First-principles data

| compound | space group | system | experiment | method | result |
|---|---|---|---|---|---|
| hexagonal trisodium antimonide | P63/mmc | - | band gap = 1.1 eV (α) | QSGW with the vertex | bandgap Eg (QSGW + vertex) 1.59 eV; vertex-corrected QSGW direct band gap 1.59 eV |
| orthorhombic Rb2SrBeI6 | Cmc21 | - | - | HSE | calculated E_gap 4.88 eV |
| tetragonal Ba4SbAsO | I4mm | - | - | r2SCAN+rVV10 | mass per unit volume 5.24 g/cm^3; ΔE vs. competing phases -5 meV/atom; cohesive energy per atom 4.33 eV atom⁻¹ |
| hexagonal Th3Pd5 | P-62m | - | - | r2SCAN+rVV10 | formation energy -0.87 eV atom⁻¹ |
| monoclinic Sr2Ca2InSb | P21/m | - | - | r2SCAN+rVV10 | net spin moment 0.00 μ_B/atom |
| orthorhombic CaMgAl | Imma | wavelength: 300, thickness: 10 | - | GGA-PBEsol | b* color value (+ yellow, − blue) 6; C* value in CIELAB colour space 6; flat-surface absorptance averaged over the solar spectrum 29 %; light transmittance τv of a layer of thickness 10 nm under daylight illumination 34 %; photon-energy span of the hyperbolic band 0.00 eV; reflectance difference between polarizations at 300 nm 9 points |
| KPd3P4 | P6/mmm | - | - | r²SCAN | average volume per atom 22.1 Å³ per atom |
| Ba2ZrSi2O8 | Immm | - | - | r²SCAN | formation energy -3.28 eV atom⁻¹ |
| tetragonal Bi2O2ICl | P4mm | - | - | HSE | calculated minimum direct band gap 2.86 eV |
| tetragonal Cu3AuB4Se8 | P-4 | - | - | HSE | calculated Eg^SOC 2.41 eV |
| tetragonal Hf2Ta5Pd | P4/mmm | - | - | anisotropic Eliashberg theory in PBEsol | superconducting critical temperature Tc (anisotropic Migdal–Eliashberg) 4.7 K |
| tetragonal molybdenum monoboride | - | - | volume = 10.23 Å³/atom (diffraction) | r²SCAN | average volume per atom 10.3 Å³ per atom |
| trigonal Mg3NiPt2Sn3 | P3m1 | - | - | r²SCAN | net spin moment 0.00 μ_B/atom |
| orthorhombic thorium oxycarbonate | Amm2 | - | - | HSE06, of the electrons alone, at long wavelengths | optical anisotropy Δn 0.119; n 1.914 |
| tetragonal Cs3MgH4F | I4/mcm | - | - | r²SCAN | mass per unit volume 3.51 g/cm^3; ΔE vs. competing phases 9 meV/atom; cohesive energy per atom 2.45 eV atom⁻¹ |
| CaCu2P2 | I4/mmm | element: Cu | - | r2SCAN, harmonic | r2SCAN frequency of the lowest optical mode at Γ (negative values denote imaginary frequencies) -65 1/cm; highest Γ-point phonon frequency without LO-TO splitting (r2SCAN) 370 1/cm; ω_min at cell-doubling q-points (r2SCAN, negative if imaginary) 24 1/cm; largest-magnitude imaginary frequency in the r2SCAN phonon spectrum (shown as negative, 0 if none) -65 1/cm; maximum phonon wavenumber at the r2SCAN level 370 1/cm |